A sheet of Bi2Te2Se (space group R-3m) (1 layer) was studied in HSE06@PBE, where its conduction band minimum below the vacuum level equals 4.27 eV. Within PBE0, a neutral missing P atom (site 2 of 2) in Al₅P₂As₂Sb (space group No. 44) (30-atom simulation cell) (remark: doubtful: a missing or small moment may come from starting with too little spin, or none) is found to have a theoretical largest spacing between adjacent energy levels near the Fermi level of 0.832 eV, a theoretical HOMO-LUMO gap of 0.000 eV, a cell spin magnetic moment of 0.000 Bohr magnetons and a largest local spin magnetic moment μ_spin of 0.000 Bohr magnetons. A neutral Ga interstitial in GaAlP2 (space group R3m) (28-atom cell, from the pure elements) was studied in GGA-PBE, where its formation energy E_f equals 3.48 eV. Within LDA, a neutral missing Si atom in GeSiCSn (space group No. 160) (28-atom simulation cell, with respect to the elemental phases) (remark: doubtful: it includes the strain energy of another functional's geometry) is found to have a formation energy E_f of 2.95 eV. A (001) slab of lithium hexafluoroplatinate(IV) (space group No. 136) (thickness t = 9.2 Å) was studied in LDA, where its ionisation energy equals 6.89 eV. the NaCl-type barium sulfide(110) surface (thickness t = 15.7 Å) was studied in revPBE+D3, where its ionisation energy equals 3.13 eV. Experiment gives BaS (cubic, Fm-3m) an ionisation energy of 4.9 eV (298 K, photoelectric threshold). Pd substituting for Pt in Pt (space group Fm-3m) (1 in 27) was studied in MACE-MPA-0 (machine-learned potential), where its substitution energy E_sub equals -0.12 eV. Within LDA, the titanium monosilicide(100) surface (space group No. 65) (thickness t = 9.0 Å) is found to have a workfunction of 4.08 eV. Within LDA, a (100) film of InAl6 (about 14 Å thick ({221} on the underlying cubic axes), with Ga for the outermost Al) is found to have a DOS within ~0.2 eV of E_F of 0.422 states/eV per atom. tantalum tetratelluride (space group No. 124) was studied in GGA-PBE, where its mean atomic volume equals 30.2 Å³/atom. As measured, TaTe4 (P4cc) has a volume of 28.89 Å³/atom (diffraction). Within PET-OMat-S (machine-learned potential), ThSi2-type BaGe2 (space group I41/amd) is found to have a mean atomic volume of 28.7 Å³/atom. Measurements on BaGe2 (I41/amd) find a volume of 27.93 Å³/atom (diffraction). the nickel(III) oxide(0001) surface (space group No. 167) (thickness t = 8.8 Å) was studied in GGA-PBE, where its ionisation energy equals 5.23 eV. the PdNiGeSi(110) surface (space group No. 25) (thickness t = 9.3 Å) was studied in GGA-PBE, where its DOS within ~0.2 eV of E_F equals 0.272 states/eV per atom. The neutral O interstitial in Ag₉Ga₂Sn (space group No. 147) (36-atom simulation cell) was studied in r²SCAN, where its largest displacement of a host atom equals 0.571 angstrom. Within GGA-PBEsol, Pb substituting for Ag in anti-CdI2-type silver oxide (1-in-18 replacement) is found to have a substitution energy E_sub of -1.84 eV. A neutral Ni-on-In antisite (6-fold site) in Ni3In2S2 (space group R-3m) (28-atom cell, from the pure elements) was studied in GGA-PBE, where its formation energy E_f equals 2.06 eV. A two-dimensional crystal of antimony telluride (space group No. 166) (3L) was studied in PBE+D3(BJ), where its conduction band minimum below the vacuum level equals 4.30 eV. Within MACE-MPA-0 (machine-learned potential), La₆YLuO₁₂ (space group No. 148) is found to have a bulk modulus of 110 GPa. the mercury telluride(110) surface (space group No. 216) (thickness t = 9.3 Å) was studied in GGA-PBEsol, where its mean nearest-neighbour distance equals 2.759 angstrom, its extent of the slab's atomic coordinates along the surface normal equals 7.400 angstrom and its shortest interatomic distance d_min equals 2.753 angstrom. Within GGA-PBEsol, the gamma′-trinickel aluminide(111) surface (space group No. 221) (thickness t = 4.1 Å) is found to have a DOS within ~0.2 eV of E_F of 1.221 states/eV per atom, a spin polarization around the Fermi energy of -58.94 % and a largest local spin magnetic moment μ_spin of 0.358 Bohr magnetons. A neutral In antisite on the S site in In₂SeS (space group No. 164) (in-plane strain: -1.5% biaxial, plane: (0001), cell size: 32 atoms, μ_i = μ_i(pure element)) was studied in SevenNet-0+D3(BJ) (machine-learned potential), where its formation energy E_f equals 1.69 eV. Within r²SCAN, a neutral missing O atom (site 3 of 3) in NaCo₅O₃F₅ (space group No. 8) (28-atom simulation cell, with respect to the elemental phases) (remark: not the ground state; doubtful: it includes the strain energy of another functional's geometry) is found to have a formation energy E_f of 4.24 eV. the Y₂In(101̄0) surface (space group No. 194) (thickness t = 4.6 Å) was studied in GGA-PBEsol, where its mean nearest-neighbour distance equals 3.093 angstrom, its extent of the slab's atomic coordinates along the surface normal equals 3.398 angstrom and its shortest interatomic distance d_min equals 2.977 angstrom. the InAlPAs(112̄0) surface (space group No. 160) (thickness t = 4.0 Å) was studied in PET-OMat-S+D3(BJ) (machine-learned potential), where its surface energy per unit area equals 0.67 J m⁻².